{"compound": "ScAl2GaN4 (scandium aluminum gallium nitride)", "space_group": "Cmmm", "method": "PBEsol", "hole eff. mass (directional harmonic avg.) [m_e]": 0.591}
{"compound": "ScIrRuB2 (scandium iridium ruthenium boride)", "space_group": "I-4m2", "method": "r2SCAN+rVV10", "formation energy per atom [eV/atom]": -0.64}
{"compound": "CuMg3O4 (copper magnesium oxide)", "space_group": "R-3m", "method": "PBEsol", "average volume per atom [Å3/atom]": 9.4}
{"compound": "lithium nitridoferrate(II)", "space_group": "Immm", "method": "HISS", "remark": "doubtful: this method may have relaxed the cell to another structure than the given one", "largest local magnetic moment (spin contribution) [Bohr magnetons]": 2.326}
{"compound": "Y3P2Bi", "space_group": "P-3m1", "system": "at 1 GPa", "method": "PBEsol", "D(E) averaged from about 0.4 eV below to about 0.4 eV above EF [states/eV per atom]": 0.292}
{"compound": "MnTe", "space_group": "F-43m", "system": "+1.5% biaxial strain in the (111) plane, other dimensions held", "lab value": "unstrained MnTe (NiAs type, P63/mmc): ordered moment 5 μB (for Mn)", "method": "r²SCAN", "largest local magnetic moment (spin contribution) [Bohr magnetons]": 4.540, "orbital moment of the most magnetic element [Bohr magnetons]": 0.011, "strain energy Es [meV atom⁻¹]": 4.285, "mean in-plane stress (negative in compression) [GPa]": 1.367}
{"compound": "CdZnSnSe4 (cadmium zinc tin selenide)", "space_group": "I-4", "method": "PBE0", "calculated electronic band gap [eV]": 2.46}
{"compound": "Sc-Pd compound ScPd8", "space_group": "I4/mmm", "method": "LDA (VWN)", "D(E) averaged from about 0.2 eV below to about 0.2 eV above EF [states/eV per atom]": 1.105}
{"compound": "Ag2Pd2SbAs", "space_group": "P4mm", "method": "HISS", "calculated electronic band gap [eV]": 0.00}
{"compound": "Pb2ZrTiO6", "space_group": "P4/mmm", "method": "r²SCAN", "average volume per atom [Å3/atom]": 13.4}
{"compound": "La2FeRhO6 (lanthanum iron rhodium oxide)", "space_group": "R-3", "method": "HSEsol", "calculated electronic band gap [eV]": 2.34}
{"compound": "strontium stannate", "space_group": "Imma", "system": "P = 5 GPa", "lab value": "SrSnO3 (Pnma) at ambient pressure: volume 13.07 Å³/atom (diffraction)", "method": "r²SCAN", "average volume per atom [Å3/atom]": 13.0}